{"compound": "Y2Sc2In2O", "space_group": "I4/mmm", "method": "DFT-LDA", "remark": "doubtful: it includes the strain energy of another functional's geometry", "energy of formation [eV/atom]": -1.41}
{"compound": "Sc2TiO5", "space_group": "Cmcm", "method": "HSE06 hybrid DFT", "energy of formation [eV/atom]": -3.57}
{"compound": "Ce2Ni2Sn", "space_group": "Immm", "method": "r2SCAN meta-GGA", "remark": "doubtful: it includes the strain energy of another functional's geometry", "energy of formation [eV/atom]": -0.47}
{"compound": "LaYAuZn", "space_group": "P4mm, #99", "method": "r2SCAN meta-GGA", "energy of formation [eV/atom]": -0.63}
{"compound": "diiridium trisulfide", "space_group": "Pbcn, #60", "method": "PET-OMAD-S (machine-learned potential)", "energy of formation [eV/atom]": -0.48, "experiment": "formation enthalpy = -234 kJ/mol"}
{"compound": "GaAl4P2As3", "space_group": "I-4m2, #119", "method": "r²SCAN+rVV10", "remark": "doubtful: it includes the strain energy of another functional's geometry", "energy of formation [eV/atom]": -0.61}
{"compound": "Fe3Co2NiGe3", "space_group": "Amm2, #38", "method": "r²SCAN+rVV10", "energy of formation [eV/atom]": -0.04}
{"compound": "Mn2PtPd", "space_group": "Pmmm, #47", "method": "MS1", "remark": "not the ground state; doubtful: it includes the strain energy of another functional's geometry", "energy of formation [eV/atom]": -0.53}
{"compound": "Mg4Zn3CdTe8", "space_group": "C2", "method": "HSE06 hybrid DFT", "energy of formation [eV/atom]": -0.81}
{"compound": "Sr2BiSbO6", "space_group": "R3, #146", "method": "HSE06 hybrid DFT", "energy of formation [eV/atom]": -2.07}
{"compound": "IrZn2Ge", "space_group": "P6_3/mmc, #194", "method": "MACE-MPA-0 (machine-learned potential)", "energy of formation [eV/atom]": -0.21}
{"compound": "TaMo6", "space_group": "R-3, #148", "method": "DFT (PBEsol)", "energy of formation [eV/atom]": -0.06}
{"compound": "SrCaTi2F12", "space_group": "R-3m, #166", "method": "r²SCAN+D3(BJ)-ATM", "energy of formation [eV/atom]": -3.90}
{"compound": "Hf2IrAl3", "space_group": "P6_3/mmc, #194", "method": "r2SCAN meta-GGA", "energy of formation [eV/atom]": -0.80}
{"compound": "TiCo", "space_group": "Cmcm, #63", "method": "SevenNet-0 (machine-learned potential)", "energy of formation [eV/atom]": -0.43, "experiment": "TiCo (Pm-3m): formation enthalpy = -0.428 eV/atom (298 K, direct synthesis calorimetry)"}
{"compound": "Pd5S2", "space_group": "C2/c, #15", "method": "HSE06 hybrid DFT", "remark": "doubtful: it includes the strain energy of another functional's geometry", "energy of formation [eV/atom]": -0.35}
{"compound": "Mg4La4ZnCd3In4", "space_group": "P-43m, #215", "method": "DFT (PBEsol)", "energy of formation [eV/atom]": -0.40}
{"compound": "LaIrGe", "space_group": "P6_3/mmc, #194", "method": "r²SCAN+SOC", "remark": "doubtful: it includes the strain energy of another functional's geometry", "energy of formation [eV/atom]": -0.91}
{"compound": "Co6Pd", "space_group": "I4/mmm, #139", "method": "DFT (PBEsol)", "energy of formation [eV/atom]": 0.05}
{"compound": "CsZnBr3", "space_group": "C2/m", "method": "r2SCAN meta-GGA", "energy of formation [eV/atom]": -1.61}
{"compound": "Ba2MnB2O6", "space_group": "C2/m, #12", "method": "DFT (PBEsol)", "remark": "not the ground state", "energy of formation [eV/atom]": -2.55}
{"compound": "alpha-cristobalite GeO2", "space_group": "P41212", "method": "r2SCAN meta-GGA", "energy of formation [eV/atom]": -1.77, "experiment": "GeO2 (phase not stated): formation enthalpy = -538 kJ/mol, or -1.86 eV/atom (298 K)"}
{"compound": "Ag3In2Sn2", "space_group": "C2/m, #12", "method": "OFR2", "remark": "doubtful: it includes the strain energy of another functional's geometry", "energy of formation [eV/atom]": 0.05}
{"compound": "AgCuAlInTe4", "space_group": "I-4, #82", "method": "PET-OMat-S (machine-learned potential)", "energy of formation [eV/atom]": -0.32}
{"compound": "Ti4Ru5Al", "space_group": "P4/mmm", "method": "OFR2", "remark": "doubtful: it includes the strain energy of another functional's geometry", "energy of formation [eV/atom]": -0.79}
{"compound": "Hf3VTe8", "space_group": "R-3m, #166", "method": "MACE-MPA-0 (machine-learned potential)", "remark": "doubtful: it includes the strain energy of another functional's geometry", "energy of formation [eV/atom]": -0.70}
{"compound": "TaNb2Ru3GeSi2", "space_group": "Amm2, #38", "method": "r2SCAN meta-GGA", "energy of formation [eV/atom]": -0.59}
{"compound": "SrCaPt2Al6", "space_group": "Amm2, #38", "method": "DFT-LDA", "remark": "doubtful: it includes the strain energy of another functional's geometry", "energy of formation [eV/atom]": -0.68}
{"compound": "Hg2SeTe", "space_group": "Pmn2_1, #31", "method": "DFT (PBEsol)", "energy of formation [eV/atom]": -0.17}
{"compound": "Ga2AlPAs2", "space_group": "Imm2, #44", "method": "PET-OMat-S (machine-learned potential)", "energy of formation [eV/atom]": -0.42}
{"compound": "Rb2Hg3Sn2S8", "space_group": "P-1, #2", "method": "optB88-vdW", "energy of formation [eV/atom]": -0.63}
{"compound": "WPtAu", "space_group": "P4/nmm, #129", "method": "optB88-vdW", "remark": "doubtful: it includes the strain energy of another functional's geometry", "energy of formation [eV/atom]": -0.12}